- tetragonal intermetallic NbMnPd6 (space group P4/mmm): r2SCAN, at 300 K with vibrations vibrationally corrected r²SCAN volume at 300 K 15.26 A^3/atom
- AgBi3 (space group R-3m), (01-12) surface: r2SCAN+rVV10 (remark: perhaps lowered by a distortion) surface formation energy 0.60 J/m2
- tetragonal Ga4SnSb2Te (space group I-42m): Boltzmann equation in r2SCAN+rVV10 relative coherence contribution to the lattice thermal conductivity at 300 K (BTE, r2SCAN) 1.04 %, κL,max/κL,min at 300 K (r2SCAN, BTE) 1.12, lattice contribution to the thermal conductivity along the least conducting axis at 300 K, calculated by solving the BTE with the r²SCAN functional 13.39 W m⁻¹ K⁻¹, mean fractional phonon linewidth at T = 300 K from r²SCAN Boltzmann transport calculations 0.74 %, orientation-averaged phonon thermal conductivity at 300 K from r²SCAN Boltzmann transport calculations 14.43 W m⁻¹ K⁻¹, average lattice thermal conductivity at 300 K for a grain size of 20 nm (r2SCAN+rVV10) 2.83 W m⁻¹ K⁻¹
- CeAgPO (space group R-3m): r2SCAN+rVV10 computed bandgap energy 0.44 eV
- Ba3In2O6 (space group I4/mmm): r2SCANh total magnetic moment per atom 0.00 μ_B/atom
- tetragonal Li2CaSiO4 (space group I-42m), temperature: 300: HSE κL along the highest-κL direction (BTE, HSE06, 300 K) 7.39 W m⁻¹ K⁻¹, orientation-averaged phonon thermal conductivity at 300 K excluding phonon-isotope scattering (BTE with the HSE06 hybrid functional) 6.63 W m⁻¹ K⁻¹, τ_4ph⁻¹/τ_tot⁻¹ for heat-carrying phonons at T = 300 K (HSE06, Boltzmann equation) 13.0 %, phonon mean free path at 50% cumulative lattice thermal conductivity at 300 K (BTE, HSE06) 18.6 nm, κL along a at 300 K (HSE06, BTE) 7.39 W m⁻¹ K⁻¹, b-axis lattice thermal conductivity at 300 K (HSE06, phonon BTE) 7.39 W m⁻¹ K⁻¹
- tetragonal Cu3In3SiSe8 (space group P-4): HSE computed bandgap energy 1.47 eV
- tetragonal CaO2 (calcium oxide) (space group I4/mmm): HSE computed smallest direct gap 5.05 eV, ρ 3.26 g/cm³, E_compound − E_competing phases 110 meV per atom; vs experiment: density = 3.23 g/cm³
- tetragonal intermetallic TaCo2Al5 (1 1 6) surface (space group I4/mmm), spin-restricted: r²SCAN surface formation energy 2.12 J/m2
- monoclinic Ca4CoNi2C5 (calcium cobalt nickel carbide) (space group C2/m): r2SCAN+rVV10 ρ 3.55 g/cm³, E_compound − E_competing phases 17 meV per atom, cohesion energy 5.41 eV per atom
- La2PdCu3 (space group Imm2): r²SCAN cell volume per atom 21.1 A^3/atom
- orthorhombic ZnZrN2 (zinc zirconium nitride) (space group Pna2_1), (1 1 0) face: r²SCAN surface formation energy 1.52 J/m2
- Sc2GeS (space group I41/amd): Meep, on r2SCAN wire-grid extinction ratio (ER) at λ = 193 nm 23.8 dB, optical transmission through the wire-grid polarizer (WGP) at 193 nm 28 %
- BaMg2Cu (space group Cmcm): r²SCAN bulk modulus K 27 GPa
- monoclinic Ti5O (titanium oxide) (space group C2/m): r²SCAN cell volume per atom 14.8 A^3/atom
- antiperovskite Ca3SnO (space group Pm-3m): r²SCAN aa component of the lattice thermal conductivity tensor at 300 K (BTE with r2SCAN force constants) 6.98 W m⁻¹ K⁻¹, lattice contribution to the thermal conductivity along b at 300 K (Boltzmann transport, r2SCAN meta-GGA) 6.98 W m⁻¹ K⁻¹, c-axis lattice thermal conductivity at 300 K from the Boltzmann transport equation with r2SCAN 6.98 W m⁻¹ K⁻¹, r2SCAN BTE mean free path Λ50 at 50% thermal conductivity accumulation at 300 K 13.6 nm, average lattice thermal conductivity κL at 300 K without isotope scattering (Boltzmann transport equation, r2SCAN) 7.16 W m⁻¹ K⁻¹, four-phonon scattering fraction for heat-carrying modes at 300 K from the Boltzmann transport equation with r2SCAN 10.1 %; vs experiment: Ca3SnO (Pm-3m): thermal conductivity = 1.7 W/(m K) (polycrystal, doped, 290 K, four-contact measurement)
- tetragonal KBaTa2O6 (potassium barium tantalum oxide) (space group P4/mmm): r²SCAN bulk modulus K 202 GPa
- orthorhombic intermetallic Nb5In (space group Cmmm): r²SCAN bulk modulus K 163 GPa
- monoclinic Cu2CdSnTeSe3 (space group Cm): r2SCAN+rVV10 (remark: without scattering by electrons) aa component of the lattice thermal conductivity tensor at 300 K (BTE with r2SCAN force constants) 4.29 W m⁻¹ K⁻¹, lattice contribution to the thermal conductivity along b at 300 K (Boltzmann transport, r2SCAN meta-GGA) 4.29 W m⁻¹ K⁻¹, c-axis lattice thermal conductivity at 300 K from the Boltzmann transport equation with r2SCAN 3.85 W m⁻¹ K⁻¹, average lattice thermal conductivity κL at 300 K without isotope scattering (Boltzmann transport equation, r2SCAN) 4.11 W m⁻¹ K⁻¹, κL along the highest-κ direction at 300 K (r2SCAN, BTE) 4.29 W m⁻¹ K⁻¹
- trigonal Ge2Te3 (space group P-31m): r2SCAN+D4 four-phonon scattering fraction for heat-carrying modes at 300 K from the Boltzmann transport equation with r2SCAN 6.0 %, r2SCAN BTE mean free path Λ50 at 50% thermal conductivity accumulation at 300 K 31.1 nm
- KCu2H3P2O8F2 (space group C2/m): r2SCAN+U+rVV10 formation energy from the elements -1.90 eV per atom
- chalcopyrite ZnGeAs2 (space group I-42d): r²SCAN κL along the highest-κ direction at 300 K (r2SCAN, BTE) 20.18 W m⁻¹ K⁻¹
- theta-Al2O3: r2SCAN+rVV10 formation energy from the elements -3.34 eV per atom; vs experiment: Al2O3 (α, R-3c): formation enthalpy = -1675.7 kJ/mol
- Ti5Ge3 (space group P63/mcm): r²SCAN total magnetic moment per atom 0.00 μ_B/atom